According to GGA-PBEsol, K2O6SbTa in P4/mmm (+1% axial strain in the [110] direction) has a calculated direct band gap of 1.262 eV.
According to r²SCAN, AsPRu in Pmn2_1 (-0.75% axial strain in the [001] direction) has a calculated direct band gap of 1.017 eV.
According to HSE06@PBE, O2SnZn in P4mm has a calculated direct band gap of 2.489 eV.
According to PBEsol+U, HfO8TiZr2 in P2 (sheared by +2.25% between the [010] and [001] axes) has a calculated direct band gap of 3.197 eV.
At the HSE level, HfZrSe4 in P-3m1 (+2% biaxial strain in the (0001) plane) shows a calculated direct band gap of 1.571 eV.
According to HSE06@PBE, Bi3GeS7Sb in P3m1 has a calculated direct band gap of 0.984 eV.
According to GGA-PBEsol, O8TiZr3 in R-3m has a calculated direct band gap of 2.092 eV.
At the GGA-PBE level, F3Li2Na in I4/mmm (+1% axial strain in the [001] direction) shows a calculated direct band gap of 7.293 eV.
According to DFT-LDA, In3SbS2Se4 in Cm (+1% uniaxial strain along [100]) has a calculated direct band gap of 0.553 eV.
According to B3PW91, HfSSe in P-3m1 (at 2 GPa) has a calculated direct band gap of 2.029 eV.
According to r²SCAN, Al6N5P in Cm (-2% biaxial strain in the (001) plane) has a calculated direct band gap of 0.948 eV.
According to HSE, BiNaO6Ti2 in P4mm has a calculated direct band gap of 4.062 eV. As measured, Bi0.5Na0.5TiO3 (rhombohedral perovskite, R3c) has a band gap of 3.3 eV.
At the mBJ level, Cu3SSe3Ta in R3m shows a calculated direct band gap of 2.233 eV.
At the LAK level, Ge8Si7Sn in P-4m2 shows a calculated direct band gap of 0.844 eV.
According to GGA-PBE, Mg2O3Zn in P-3m1 (+1% axial strain in the [0001] direction) has a calculated direct band gap of 2.911 eV.
According to HSE, a two-dimensional (2D) nanosheet of HfSe6Zr2 has a calculated direct band gap of 1.944 eV.
According to GGA-PBEsol, MgO6Zn5 in R3 (+2% (0001) biaxial strain, out-of-plane dimension fixed) has a calculated direct band gap of 1.037 eV.
At the revPBE level, WO3 in P-421m shows a calculated direct band gap of 1.363 eV. As measured, WO3 (P21/c) has a smallest direct gap of 3.5 eV (direct optical gap, photoelectrochemical).
At the rSCAN level, cotunnite (Cl2Pb) ((010) in-plane biaxial strain of +1.2%) shows a calculated direct band gap of 4.394 eV. In experiments on unstrained Cl2Pb (orthorhombic, Pnma), the band gap is 4.86 eV (5 K, from n=1 and n=2 excitons, assumed hydrogenic, exciton series).
At the PBE0 level, O2Ti in Fd-3m (-2.25% (110) biaxial strain, out-of-plane dimension fixed) shows a calculated direct band gap of 5.894 eV. In experiments on unstrained O2Ti (anatase, I41/amd), the smallest direct gap is 3.5 eV.
According to GW (G0W0 from PBE), Ga2PSb in P-4m2 has a calculated direct band gap of 0.734 eV.
According to HSE, rock-salt BrRb in Fm-3m has a calculated direct band gap of 5.432 eV. Experiment gives it a band gap of 7.7 eV (single crystal).
At the GW (G0W0 from PBE) level, Mg2SSe in P3m1 shows a calculated direct band gap of 4.177 eV.
According to DFT-LDA, MgO2Sn in P4mm has a calculated direct band gap of 1.823 eV.
According to GW (G0W0 from PBE), AlBP2 in P3m1 has a calculated direct band gap of 2.047 eV.
At the PBE+D3(BJ) level, Cl4Zr in C2/c (lattice parameters set to TiCl4 values) shows a calculated direct band gap of 3.346 eV.
At the r²SCAN level, BaCaHf2O6 in I4mm shows a calculated direct band gap of 4.288 eV.
At the HSE level, BaSrHfPbO6 in P42/mmc shows a calculated direct band gap of 3.252 eV.
At the GGA-PBE level, Al2BaHfO6 in R32 (P = 4 GPa) shows a calculated direct band gap of 3.255 eV.
At the HSE06@PBE level, Al2O6SnSr in R32 shows a calculated direct band gap of 2.100 eV.
At the HSE level, O6Si2Zr in C222 (P = 3 GPa) shows a calculated direct band gap of 7.042 eV.
According to r²SCAN, In2Ge2O7 in Fd-3m (+2% biaxial strain in the (001) plane, other dimensions held) has a calculated direct band gap of 1.623 eV. When unstrained In2Ge2O7 (C2/m) is measured, the band gap is 4.43 eV.